First-principles data

PET-MAD-S 1.6 (machine-learned potential) predicts that CuHg2GaS4 (space group I-42m) has an elastic constant C44 of 27.26 GPa, a Poisson's ratio (Hill average) of 0.357, a longitudinal speed of sound in a polycrystal of 3.870 km/s, a transverse speed of sound in a polycrystal of 1.826 km/s and an elastic Debye temperature of 218.0 K.
hybrid DFT (HSE06) predicts that Ti4MnAu3 (space group P4/mmm) (remark: doubtful: it includes the strain energy of another functional's geometry) has a formation energy of -0.2 eV/atom.
LAK predicts that CoPd2IrGe8 (space group C2) has a calculated band gap of 0.0 eV.
DFT (r2SCAN) gives Ba5Ga5Si (space group P-6m2) a volume of 30 Å³/atom.
DFT (PBEsol) gives KLiWO4 (lithium potassium tungstate) (space group I-4) (remark: doubtful) a hole mass (harmonic mean over directions) of 5.529 m_e.
SCAN predicts that L10 iron platinum (space group P4/mmm) has a density of states within about 0.2 eV of the Fermi level of 0.584 states/eV per atom, a mean Fermi velocity of 5.646 10⁵ m/s, a spin polarisation near the Fermi level of -51.02 % and a largest spin moment on one atom of 3.214 μB. Experiment gives it an ordered moment of 2.8 μB (for Fe, by neutron diffraction, on a bulk sample).
r2SCAN+rVV10 predicts that HfZrWSe6 (space group P312) has a volume of 23 Å³/atom.
hybrid DFT (HSE06) gives Ca3Ag2AsP3 (space group Cm) a calculated band gap of 0.0 eV.